First-principles data

Task: estimate the GGA-PBEsol result for the (100) surface of ZrO2 in Pca21 (13.3 Å film).
Answer: ionization potential 7.24 eV

Q: What does LDA+U give for a nanosheet of orthorhombic Ti₂N₂FBr in Pmm2 (1 monolayer) (remark: doubtful)?
A: The ionization potential is 6.33 eV.

Q: What does DFT-LDA give for a sheet of GeSb2Se4 in R3m (1 layer) (remark: doubtful)?
A: The ionization potential is 5.75 eV.

Task: estimate the vdW-DF-cx result for a sheet of WSSe in P-3m1 (2 layers).
Answer: ionization potential 4.62 eV

Measurements on GeSe (orthorhombic layered, Pnma) find an ionisation energy of 5.48 eV (XPS).
Q: What does HSE06 hybrid DFT give for a nanosheet of rhombohedral GeSe in R3m (2-layer-thick film) (remark: doubtful)?
A: The ionization potential is 5.85 eV.

Q: What does GGA-PBEsol give for a nanosheet of rhombohedral GeBiSbTe₄ in R3m (2-layer-thick film) (remark: doubtful)?
A: The ionization potential is 4.78 eV.

Q: What does DFT-LDA give for a (101̄0) slab of hexagonal InGaO₃ in P6₃/mmc (d_slab = 5.7 Å)?
A: The ionization potential is 6.65 eV.

As measured, AgBr (Fm-3m) has an ionisation energy of 6 eV (photoemission threshold).
Q: What does GGA-PBEsol give for a (112̄0) slab of wurtzite AgBr (d_slab = 17.4 Å)?
A: The ionization potential is 6.07 eV.

Q: What does r2SCAN+rVV10 give for the (100) surface of Pb4TeSSe2 in I4/mmm (6.2 Å film)?
A: The ionization potential is 4.33 eV.

Task: estimate the GGA-PBE result for a (100) slab of orthorhombic InGa₂As₃ in Imm2 (d_slab = 4.1 Å).
Answer: ionization potential 5.17 eV

Task: estimate the GGA-PBE result for the (100) surface of HfSnO4 in Cmmm (13.6 Å film).
Answer: ionization potential 7.46 eV

Q: What does PBE+D3(BJ) give for a nanosheet of monoclinic BiSbS₃ in Cm (2-layer-thick film) (remark: doubtful)?
A: The ionization potential is 6.10 eV.

Task: estimate the HSE06@PBE result for a (110) slab of zircon-type ZrSiO₄ (d_slab = 9.4 Å).
Answer: ionization potential 9.10 eV

Task: estimate the r2SCAN meta-GGA result for a (010) slab of monoclinic Y₂Sc₃AlN₆ in C2/m (d_slab = 4.9 Å).
Answer: ionization potential 2.85 eV

Q: What does HSE06@PBE give for the (010) surface of GeSiO4 in Cmmm (15.3 Å film)?
A: The ionization potential is 9.03 eV.

Task: estimate the GGA-PBE result for a (112̄0) slab of rhombohedral MgPbSSe in R3m (d_slab = 6.1 Å).
Answer: ionization potential 4.57 eV

Q: What does r2SCAN meta-GGA give for the (100) surface of Ag2InGaSe4 in I-4 (15.0 Å film)?
A: The ionization potential is 5.89 eV.

As measured, Sn3N4 (Fd-3m) has an ionisation energy of 5.9 eV (film).
Task: estimate the GGA-PBEsol result for a (0001) slab of β-Sn₃N₄ (d_slab = 6.9 Å).
Answer: ionization potential 5.28 eV

Task: estimate the PBE+D3(BJ) result for a nanosheet of trigonal Ga₂TeSe in P3m1 (1 monolayer) (remark: doubtful).
Answer: ionization potential 5.41 eV

Task: estimate the GGA-PBE result for a nanosheet of SnGe₃N₂Br₂ (remark: doubtful).
Answer: ionization potential 5.36 eV

Q: What does GGA-PBE give for a (100) slab of orthorhombic MgZnF₄ in Cmmm (d_slab = 13.4 Å)?
A: The ionization potential is 8.98 eV.

Task: estimate the GGA-PBE result for a slab cut parallel to the (100) plane of GeSiN₂O (thickness ≈ 10 Å, indices referred to the ordered cell).
Answer: ionization potential 6.74 eV

In experiments on AlN (P63mc), the ionisation energy is 9.5 eV (air-exposed epitaxial film, unchanged after sputter and anneal, synchrotron ARUPS).
Q: What does DFT-LDA give for a (101̄0) slab of 2H-AlN (d_slab = 13.5 Å)?
A: The ionization potential is 5.91 eV.

Task: estimate the DFT-LDA result for a (112̄0) slab of rhombohedral InGaZnO₄ in R3m (d_slab = 8.2 Å).
Answer: ionization potential 6.32 eV

Q: What does GGA-PBEsol give for a (010) slab of orthorhombic In₅NP₃As in Imm2 (d_slab = 6.1 Å)?
A: The ionization potential is 4.76 eV.

Task: estimate the HSE06 hybrid DFT result for the (11-20) surface of CsRbSnF6 in P3m1 (9.3 Å film).
Answer: ionization potential 9.83 eV

Task: estimate the PBE+D4 result for a (110) slab of cubic InN in F4̄3m (d_slab = 10.7 Å).
Answer: ionization potential 5.21 eV

Q: What does GGA-PBE give for the (11-20) surface of SnGe4Si in P3m1 (8.2 Å film, hydrogen-capped)?
A: The ionization potential is 4.59 eV.

Q: What does DFT-LDA give for a (110) slab of zincblende MgSe in F4̄3m (d_slab = 16.8 Å)?
A: The ionization potential is 6.40 eV.

Task: estimate the HSE06@PBE result for a (112̄0) slab of trigonal Cd₃Se₂Te in P3m1 (d_slab = 9.0 Å).
Answer: ionization potential 6.05 eV

Q: What does GGA-PBEsol give for a (100) slab of tetragonal Al₃PAs₂ in I4̄m2 (d_slab = 4.0 Å)?
A: The ionization potential is 5.71 eV.

Task: estimate the PBE+D3 result for a (112̄0) slab of rhombohedral InGaMgO₄ in R3m (d_slab = 5.0 Å).
Answer: ionization potential 5.72 eV